DFT results

hcp lithium (ε_[112̄0] = -1%, uniaxial) was studied in PET-MAD-S 1.6 (machine-learned potential), where its E(ε) − E(0) equals 0.038 meV per atom and its σ (uniaxial, tension positive) equals -0.116 GPa.
Within r2SCAN meta-GGA, rutile iron(II) fluoride (biaxially strained by -1% in the (001) plane) is found to have an a-axis lattice constant of 4.600 Å, a unit-cell parameter c of 3.364 Å, a crystal density of 4.377 g/cm3, a distance from iron to the closest atom in its first coordination shell of 1.965 Å, a d_max from Fe to its first coordination shell of 2.119 Å and an out-of-plane strain ε⊥ for the (001) orientation of 1.025 %. In the lab, unstrained FeF2 (rutile, P42/mnm) shows a = 4.7, c = 3.31 Å and a density of 4.28 g/cm³.
Ba in Fm-3m was studied in DFT-LDA, where its atomic volume equals 47.8 Å³ per atom. Experiment gives Ba (Im-3m) a volume of 63.44 Å³/atom (300 K, diffraction).
Within DFT (PBE), strontium titanate (SrTiO₃) in R3m, #160 is found to have a low-frequency dielectric constant of 116.7. Experimentally, SrTiO3 (Pm-3m) has a static permittivity of 310 (293 K).
Within DFT (PBEsol), Ti₂ZrPb₃O₉ in Cm, #8 (biaxially strained by -0.5% in the (001) plane) (remark: doubtful) is found to have an electron effective mass of 0.81 m_0.
Within DFT (PBEsol), HgCd₃STe₃ in Pm, #6 (biaxially strained by -0.5% in the (100) plane) is found to have an E(ε) − E(0) of 0.472 meV per atom and a half-trace of the in-plane stress tensor (compression negative) of -0.393 GPa.
Within PBE+D3(BJ), ScPSe₂Te₂ in P6̄m2, #187 is found to have an electronic density of states near the Fermi level (within about 0.2 eV) of 0.648 states/eV per atom.
YbReMnSb2 in P3m1 (at 2 GPa) was studied in MS2, where its atomic volume equals 21.5 Å³ per atom.